Simulation summary

KAgTe [P63/mmc]
functional: DD-r2SCANH with spin-orbit coupling
difference between the lowest direct and fundamental band gaps (E_dir − E_g) in DD-r2SCANH: 0.00 eV

AgYTe2 [R-3m]
functional: HSE
formation energy: -1.06 eV per atom

MgSO4 [P3_121]
functional: r²SCAN
computed lowest direct bandgap: 6.43 eV

ThOs3B2 [P6/mmm]
functional: r²SCAN
density ρ: 16.57 g/cm3
decomposition energy (negative if stable): 77 meV atom⁻¹
cohesive energy: 7.52 eV per atom
density of states at the Fermi level: 0.68 per eV per atom

KTl5S3 [P31m]
functional: r2SCAN+rVV10
V/N: 30.3 Å³ per atom

CeWO3N [Cc]
functional: r2SCAN+rVV10
formation energy: -2.53 eV per atom

Mn3Ni4Cu2Al3 [Immm]
functional: r²SCAN
density ρ: 6.85 g/cm3
decomposition energy (negative if stable): 16 meV atom⁻¹
cohesive energy: 4.31 eV per atom
density of states at the Fermi level: 0.40 per eV per atom

CrUO6 [P4_2/m]
functional: r2SCAN+U
density ρ: 4.65 g/cm3

AsCl2F7 [P1]
functional: r2SCAN+D4
formation energy: -1.49 eV per atom

OsReO6 [Fm-3m]
functional: r²SCAN
V/N: 13.1 Å³ per atom

NaCrVF6 [P-31c]
functional: GGA-PBE
total magnetic moment per atom: 0.67 μ_B/atom

Mn2P [Pnma]
functional: r²SCAN
V/N: 12.0 Å³ per atom
experiment: Mn2P (P-62m): volume = 12.26 Å³/atom (diffraction)